Calculated properties

- tellurium dioxide (C2), P = 3 GPa: HSE volume per atom 14.6 Å³ per atom [measured: TeO2 (P41212) at ambient pressure: volume 14.70 Å³/atom (diffraction)]
- InRbSbH (P3m1): r²SCAN electron effective mass m* 0.08 m0